DFT-PBEsol run on rhombohedral ordered Ge₂.₅Si₀.₅N₄ [R-3m], uniaxial strain ∥ [1-100]: -3.6% finished: volume = 9.5 Å³ per atom
SevenNet-l3i5+D3(BJ) (machine-learned potential) run on rhombohedral ordered Rb₀.₅Li₀.₅I₀.₅Br₀.₅ [R3m] finished: volume = 32.3 Å³ per atom
PET-MAD-S 1.6 (machine-learned potential) run on monoclinic C₂Si₃ [Cm] finished: volume = 11.9 Å³ per atom
DFT-PBEsol run on hexagonal VN [P6₃/mmc], +1% biaxial strain parallel to (0001) finished: volume = 8.4 Å³ per atom [experiment: unstrained VN (Fm-3m): volume 8.79 Å³/atom (diffraction)]
DFT-PBE run on trigonal Ti₄Al₂CN [P-3m1] finished: volume = 13.6 Å³ per atom
SevenNet-l3i5 (machine-learned potential) run on MnFe2CoB2 [Cmm2] finished: volume = 8.9 Å³ per atom
r²SCAN+rVV10 run on trigonal ScBP₂ [P-3m1] finished: volume = 15.0 Å³ per atom
DFT-PBEsol run on MnP-type PdSi [Pnma] finished: volume = 14.5 Å³ per atom [experiment: volume 14.65 Å³/atom (diffraction)]
r²SCAN+D3(BJ)-ATM run on hexagonal SnMoS₄ [P-6m2], P = 0.5 GPa finished: volume = 20.0 Å³ per atom
DFT-PBEsol run on monoclinic ordered In₀.₅Al₀.₅BSb₂ [Cm] finished: volume = 24.5 Å³ per atom
SevenNet-l3i5 (machine-learned potential) run on monoclinic ordered AlTa₀.₅Nb₀.₅O₄ [Cm] finished: volume = 12.2 Å³ per atom
PBE+D2 run on rhombohedral MoSTe [R3m], P = 4 GPa finished: volume = 19.8 Å³ per atom
DFT-PBEsol run on hexagonal LaGa₂ [P6/mmm], -0.5% biaxial strain parallel to (0001) finished: volume = 23.1 Å³ per atom [experiment: unstrained LaGa2 (P6/mmm): volume 23.72 Å³/atom (293 K, diffraction)]
DFT-PBEsol run on Hg2STe [P3m1] (remark: doubtful) finished: volume = 30.0 Å³ per atom
PET-MAD-S 1.6+D3(BJ) (machine-learned potential) run on tetragonal ordered PbZr₀.₅Ti₀.₅O₃ [I4mm], uniaxial strain ∥ [001]: +0.8% finished: volume = 13.4 Å³ per atom
SevenNet-l3i5 (machine-learned potential) run on rhombohedral ZnSnO₃ [R32], -2.4% biaxial strain parallel to (0001) finished: volume = 11.6 Å³ per atom
DFT-PBEsol run on monoclinic PtRuGeSi [Pm] finished: volume = 14.6 Å³ per atom
DFT-PBEsol run on tetragonal ordered Sn₀.₅Si₀.₅Sb [P4/mmm] finished: volume = 23.3 Å³ per atom
PET-OMAD-S (machine-learned potential) run on orthorhombic In₂Te₃ [Imm2], uniaxial strain ∥ [001]: +1% finished: volume = 34.8 Å³ per atom [experiment: unstrained In2Te3 (F-43m): volume 35.18 Å³/atom (diffraction)]
SevenNet-l3i5+D3(BJ) (machine-learned potential) run on monoclinic Ga₆TeSe₂S₃ [Cm] finished: volume = 24.2 Å³ per atom
DFT-PBE run on orthorhombic ordered Ga₀.₇₅Al₀.₂₅As [Pmm2], -1% biaxial strain parallel to (100) finished: volume = 23.5 Å³ per atom
DFT-PBEsol run on monoclinic ordered W₀.₈Mo₀.₂C [Cm], P = 5 GPa finished: volume = 10.2 Å³ per atom
DFT-PBE run on monoclinic InGaAlN₃ [Cm], 57% unlike-species pairs, Cm ordering finished: volume = 12.7 Å³ per atom
rev-vdW-DF2 run on hexagonal NbWMo₂Se₈ [P-6m2], uniaxial strain ∥ [1-100]: -0.75% finished: volume = 20.8 Å³ per atom
MACE-MPA-0 (machine-learned potential) run on rhombohedral AlW₃ [R-3m] finished: volume = 15.7 Å³ per atom
r²SCAN+D4 run on CuAu-I Ga₀.₅Al₀.₅As, uniaxial strain ∥ [100]: +1.5% finished: volume = 22.8 Å³ per atom
DFT-r2SCAN run on RuAl2 [Fddd], -1% uniaxial strain along [100] finished: volume = 13.6 Å³ per atom
EAM (force field) run on orthorhombic Ti₆Co₃Al₇ [Pmm2] finished: volume = 16.0 Å³ per atom
DFT-PBE run on tetragonal LaMnCoGe₂ [I-4m2] (remark: not the ground state; doubtful) finished: volume = 18.0 Å³ per atom
DFT-PBE run on rock-salt SiC [Fm-3m], +3.6% uniaxial strain along [111] finished: volume = 8.6 Å³ per atom [experiment: unstrained SiC (R3m): volume 10.36 Å³/atom (diffraction)]
DFT (LDA) run on orthorhombic ordered Rb₀.₅K₀.₅AlF₄ [Cmmm] finished: volume = 12.6 Å³ per atom
PET-MAD-S 1.6+D3(BJ) (machine-learned potential) run on In4P3Sb [Amm2] finished: volume = 27.4 Å³ per atom